First-principles data

Al4Ga3TlI16 (No. 1) by HSE06 hybrid DFT => calculated band gap 3.73 eV
CdGaAlSiAs4 (P2221) by r2SCANh => calculated band gap 1.23 eV
BeNaN (No. 160) by HSE06 hybrid DFT => calculated band gap 1.34 eV
PbTl2Rb2O6 (No. 12) by HSE06 hybrid DFT => calculated band gap 2.15 eV
NbTaNa2O4 (No. 187) by HSE06 hybrid DFT => calculated band gap 2.08 eV
InSbS (No. 62) by HSE06 hybrid DFT => calculated band gap 1.73 eV
SnAs2 (No. 55) by HSE06 hybrid DFT => calculated band gap 0.90 eV
NbTiInO6 (No. 102) by HSE06 hybrid DFT => calculated band gap 3.66 eV
Cd2SiTe4 (No. 82) by DD-RSH-CAM with spin-orbit coupling => calculated band gap 1.76 eV
MnCo2MgO6 (No. 146) by r2SCAN+U => calculated band gap 2.38 eV
InAgK2P2 (No. 72) by DD-r2SCANH with spin-orbit coupling => calculated band gap 1.63 eV
ZnCN2 (zinc cyanamide) (No. 119) by B3LYP => calculated band gap 4.52 eV [lab value: ZnCN2 (I-42d): band gap = 4.32 eV (indirect gap)]
Zr4O5F (P-42m) by r2SCAN meta-GGA => calculated band gap 0.00 eV
Zr3N2 (R-3c) by r2SCAN meta-GGA => calculated band gap 0.00 eV
BO (boron monoxide) (No. 71) by HSE06 hybrid DFT => calculated band gap 4.48 eV
YCaPS (No. 160) by HSE06 hybrid DFT => calculated band gap 1.20 eV
GaHg2CuTe4 (No. 121) by HSE06 hybrid DFT => calculated band gap 0.59 eV
Ag2BaSiTe4 (No. 121) by HSE06 hybrid DFT => calculated band gap 0.75 eV
Na9Li3Fe6P8O32 (No. 146) by r2SCAN+U => calculated band gap 3.23 eV
KSe3 (No. 5) by HSE06 hybrid DFT => calculated band gap 1.17 eV
Ge9O3N10 (No. 173) by HSE06 hybrid DFT => calculated band gap 3.79 eV
Ti3SnC2 MAX phase (P63/mmc) by HSE06 hybrid DFT => calculated band gap 0.00 eV
TaSnInO6 (No. 149) by DD-r2SCANH with spin-orbit coupling => calculated band gap 5.53 eV
Na3CN5 (No. 221) by HSE06 hybrid DFT => calculated band gap 4.06 eV
TiCoBiSrO6 (No. 99) by HSE06 hybrid DFT => calculated band gap 3.22 eV
ZnCu2Ni (No. 123) by r2SCAN meta-GGA => calculated band gap 0.00 eV
MgZn4S5 (Imm2) by HSE06 hybrid DFT => calculated band gap 3.59 eV
Be2CdHgTe4 (No. 121) by DD-r2SCANH with spin-orbit coupling => calculated band gap 1.57 eV
ZnCdSiTe4 (No. 82) by TASK => calculated band gap 2.15 eV
wurtzite indium nitride by HSE06 hybrid DFT => calculated band gap 0.71 eV [lab value: band gap = 0.7 eV (approximate)]
ScH3 (scandium trihydride) (No. 167) by HSE06 hybrid DFT => calculated band gap 2.01 eV
Hf3SrC2N2 (No. 166) by HSE06 hybrid DFT => calculated band gap 0.00 eV